First-principles data

tetragonal MgO (magnesium oxide) (P4₂/mnm, #136) by LDA → volume per atom 12 Å³ per atom [expt.: MgO (Fm-3m): volume = 9.44 Å³/atom (diffraction)]
monoclinic CaLaZnTaO₆ (Cm, #8) by HSE06 → volume per atom 13 Å³ per atom
LaMgAuAg (R3m) by MS-PBEl → formation energy per atom -0.6 eV/atom
A15 Mo3Sn (Pm-3n) by PBEsol → volume per atom 16 Å³ per atom
PtRh3 (Pm-3m) by PET-MAD-S 1.6 (machine-learned potential) (remark: without LO-TO splitting) → highest-frequency Γ mode without LO–TO splitting 222 cm⁻¹
tetragonal Ta₃Co (P4/mmm, #123) by r2SCAN → crystallographic density Dx 15.58 g/cc, mean nearest-neighbour distance 2.724 Å, a-axis lattice constant 3.187 Å, c lattice constant 6.315 Å, mean bond length between the Co site and its 8 nearest neighbours 2.695 Å
monoclinic Bi₂OSe₂ (C2/m, #12) by HSE06+D3(BJ) (remark: without LO-TO splitting) → highest-frequency Γ mode without LO–TO splitting 557 cm⁻¹
SrCuIrGe2 (I-4m2) by HSE06 → density of electronic states g(E) within roughly 0.2 eV on either side of the Fermi level 0.372 states/eV per atom
monoclinic NiC₂N₂S₂ (C2/m, #12) by BEEF-vdW → formation energy per atom 0.1 eV/atom [expt.: formation enthalpy = 22.8 kcal/mol (298 K)]
tetragonal Ni₄AgAl₅ (P4/mmm, #123) by HSE03 → calculated energy gap 0.0 eV
hexagonal LiTaTe₂ (P6₃/mmc, #194) by r2SCAN (remark: without LO-TO splitting) → highest-frequency Γ mode without LO–TO splitting 335 cm⁻¹
cubic BaSiF₆ (barium hexafluorosilicate) (Fm3̄m, #225) by HSE06+BSE → binding energy E_bind of the lowest momentum-direct exciton 2.041 eV, RI at 589 nm (incl. excitons) 1.385